Computed values

monoclinic CdZnSSe (Cm) (-1.5% isotropic strain within the (010) plane) was studied in DFT (PBE), where its hole mass (harmonic mean over directions) equals 0.296 m_e, its energy relative to the unstrained cell equals 3.450 meV/atom and its mean in-plane stress, positive in tension equals -1.362 GPa. Ti5NbO10 (Amm2) was studied in DFT (PBEsol), where its density of states within about 0.4 eV of the Fermi level equals 0.549 states/eV per atom. Ba2ZrHfO6 (Fm-3m) was studied in DFT (r2SCAN), where its calculated smallest direct gap equals 3.937 eV. monoclinic Ir$_{5}$CoSi$_{2}$Ge (Pm) was studied in DFT (PBEsol), where its formation energy equals -0.3 eV per atom. tetragonal NaO$_{4}$I (I4$_{1}$/a) (-2.4% strain applied along the [110] axis) was studied in HSE06@PBE, where its calculated smallest direct gap equals 3.990 eV. Within HSE06@PBE, Ga2AlN3 (P3m1) is found to have a calculated band gap of 3.8 eV. In experiments on Ga2AlN3 (alloy, P63mc), the band gap is 4.09 eV (film, photoluminescence peak). cubic rubidium hexachlorostannate (Fm-3m) (at 1 GPa) was studied in DFT (PBEsol), where its lattice constant a equals 9.894 Å, its density equals 3.445 g/cm³, its mean distance to the nearest neighbour equals 2.673 Å and its mean distance from the Rb site to its 12 nearest neighbours equals 3.498 Å. Measurements on Rb2SnCl6 (cubic, Fm-3m) at ambient pressure find a = 10.137 Å (293 K, X-ray diffraction). Within PBE+D3(BJ), ZrTe2 (P-3m1) is found to have a density of states within about 0.2 eV of the Fermi level of 0.337 states/eV per atom and a mean Fermi velocity of 5.360 10⁵ m/s. CuPt-ordered In$_{2}$PAs (R3m) (+1.5% isotropic strain within the (10-10) plane) was studied in DFT (PBEsol), where its energy relative to the unstrained cell equals 3.973 meV/atom and its mean in-plane stress, positive in tension equals 1.603 GPa. Within DFT (r2SCAN), monoclinic CaCu$_{3}$V$_{4}$O$_{12}$ (C2/m) is found to have a largest spin moment on one atom of 0.880 μB. Within AM05, trigonal Zn$_{3}$SeTe$_{2}$ (P3m1) is found to have a calculated band gap of 0.6 eV. Within SevenNet-0 (machine-learned potential), BAlN2 (P-4m2) is found to have a formation energy of -1.0 eV per atom. orthorhombic W$_{3}$MoS$_{8}$ (Pmm2) (-2.4% isotropic strain within the (010) plane) was studied in PBE+D3(BJ), where its energy relative to the unstrained cell equals 20.20 meV/atom and its mean in-plane stress, positive in tension equals -7.845 GPa. CdZnO2 (P-4m2) was studied in DFT-LDA (remark: doubtful: so small a gap may close between the k-points), where its calculated band gap equals 0.1 eV. Pb2InNbO6 (Amm2) was studied in DFT (PBE) (remark: doubtful), where its electron effective mass equals 0.87 electron masses. Within rev-vdW-DF2, rhombohedral SiGe$_{2}$C (R3m) is found to have a density of states within about 0.2 eV of the Fermi level of 0.271 states/eV per atom and a mean Fermi velocity of 7.974 10⁵ m/s.